* BaSrPt2O6 [Amm2], keeping the BaCaPt2O6 lattice: DD-r²SCANH calculated smallest direct gap 2.611 eV
* 1:2 ordered perovskite Ba3CaTa2O9, +1.5% [1-100]/[11-20] shear strain: r²SCAN+SOC calculated smallest direct gap 3.911 eV
* Hf4TiS6Se4 [P3m1], -1% uniaxial strain along [1-100]: CAM-B3LYP calculated smallest direct gap 3.386 eV
* In5PAs4 [I-4m2]: HSE06 hybrid DFT calculated smallest direct gap 0.533 eV
* 9R perovskite BaSiO3, -1.2% (11-20) biaxial strain: GLLB-SC calculated smallest direct gap 7.147 eV
* YScIn2N4 [P2/m], +2.4% (001) biaxial strain: optB86b-vdW calculated smallest direct gap 1.680 eV
* In2PSb [Cm]: HSE06 hybrid DFT calculated smallest direct gap 0.476 eV, hole mass (harmonic mean over directions) 0.089 m_e
* CsYS2 [R-3m]: HSE06 hybrid DFT calculated smallest direct gap 3.710 eV
* OsSbS [P21/c]: HSE06 hybrid DFT calculated smallest direct gap 2.069 eV; vs experimental value: band gap = 1.2 eV (thermal gap, from data above 700 K, resistivity vs temperature)
* Ba6Se3TeS2 [C2/m], -3% biaxial strain in the (001) plane: LDA (VWN) calculated smallest direct gap 1.572 eV
* TiGeO4 [Cmmm]: TPSSh calculated smallest direct gap 2.281 eV
* MgMoN2 [P63/mmc]: HSE12 calculated smallest direct gap 2.705 eV
* Bi2S2Se [R-3m], +1.6% uniaxial strain along [1-100]: HSE06+D3(BJ) calculated smallest direct gap 1.168 eV, energy relative to the unstrained cell 1.456 meV/atom, uniaxial stress, positive in tension 1.155 GPa
* Al3P2Sb [I-4m2], uniaxial strain ∥ [001]: +1%: DFT-LDA calculated smallest direct gap 1.116 eV
* NaBiTi2O6 [R3], keeping the NaBiHf2O6 lattice: DFT (PBEsol) calculated smallest direct gap 2.881 eV; vs experimental value: unstrained NaBiTi2O6 (alloy, R3c): band gap = 3.26 eV (diffuse reflectance)
* HfPbGe2O8 [C2/m]: HSE06 hybrid DFT calculated smallest direct gap 2.680 eV